## PbAl2ZrO6 [P-3m1]
r2SCAN results
volume: 12.2 Å³/atom

## La₂PdNiSb₂ [P6̄m2]
PET-OMat-S (machine-learned potential) results
volume: 24.8 Å³/atom

## Hf2Ti2BiSb [I4mm]
PBEsol results
volume: 20.2 Å³/atom

## BaNaSF [P4/nmm]
HSE06 results
volume: 22.6 Å³/atom

## In₂Al₅GaTe₃SeS₄ [Cm]
rVV10 results
volume: 27.3 Å³/atom

## AgSbS₂ [Pnma]
r2SCAN results
volume: 23.8 Å³/atom
experiment: AgSbS2 (C2/c): volume = 23.17 Å³/atom (diffraction)

## Zr₂AuHg [Fmmm]
PET-OMAD-S (machine-learned potential) results
volume: 19.7 Å³/atom

## TiAsS₄ [P2/m]
r²SCAN+D3(BJ) results
volume: 19.8 Å³/atom

## Ga₂SiSe [I4̄2d]
r²SCAN+rVV10 results
volume: 22.9 Å³/atom

## Sr₄Cu₂O₄BrClI₂ [Amm2]
PBEsol results
volume: 20.7 Å³/atom

## rock-salt ZnS [Fm3̄m]
SevenNet-l3i5 (machine-learned potential) results
volume: 16.8 Å³/atom
experiment: ZnS (P63mc): volume = 19.81 Å³/atom (diffraction)

## MgCd3Ga5 [Fmm2]
SevenNet-l3i5 (machine-learned potential) results
remark: doubtful: it relaxed to a cell whose proportions differ from the given one's by over 8%
volume: 20.8 Å³/atom

## V₂TiO₅ [Cmcm]
r2SCAN results
volume: 11.3 Å³/atom

## Co₂PtNi₆ [C2/m]
PET-OMat-S (machine-learned potential) results
volume: 11.4 Å³/atom

## zircon LuVO₄
MACE-MPA-0 (machine-learned potential) results
volume: 13.2 Å³/atom
experiment: volume = 12.80 Å³/atom (298 K, diffraction)

## ScTaN₂ [P6₃/mmc]
PBEsol results
volume: 10.6 Å³/atom

## In4AlPSb4 [Imm2]
HSE06 results
volume: 31.6 Å³/atom

## CdZn₄S₂Se₃ [R3m]
PET-OMat-S (machine-learned potential) results
volume: 23.4 Å³/atom

## BaCuO₄ [P1̄]
PBEsol results
volume: 14.1 Å³/atom

## MgSc₂Fe [P4/mmm]
r²SCAN+rVV10 results
volume: 19.1 Å³/atom

## Ca₈Zn₆CdIn [Cmmm]
PBEsol results
volume: 24.5 Å³/atom

## BaOsRhP2 [I-4m2]
PET-MAD-S 1.6 (machine-learned potential) results
volume: 20.2 Å³/atom

## Cs₂TiF₆ [Fm3̄m]
r2SCAN results
volume: 20.5 Å³/atom
experiment: Cs2TiF6 (P-3m1): volume = 18.59 Å³/atom (295 K, diffraction)

## Ba₂Ag₂CoO₂Se₂ [I4/mmm]
r2SCAN results
volume: 20.2 Å³/atom
experiment: volume = 19.85 Å³/atom (298 K, diffraction)

## FeNiZn2 [P4/mmm]
PBEsol results
volume: 11.8 Å³/atom

## Cu₄HfZrTe₆ [Cm]
PBEsol results
volume: 23.9 Å³/atom

## InGa₃Te₁₀ [Cm]
rev-vdW-DF2 results
volume: 32.9 Å³/atom

## SrTe₃ [P4̄2₁m]
r2SCAN results
volume: 33.7 Å³/atom

## HfZr3S8 [R-3m]
HSE06+D3 results
volume: 23.6 Å³/atom

## Ta₅W [P4/mmm]
PET-OMat-S (machine-learned potential) results
volume: 17.9 Å³/atom

## U₂PN₂ [I4/mmm]
PBEsol results
volume: 15.0 Å³/atom

## Ta₃Nb₂VN₃ [Cm]
MACE-MPA-0 (machine-learned potential) results
volume: 13.2 Å³/atom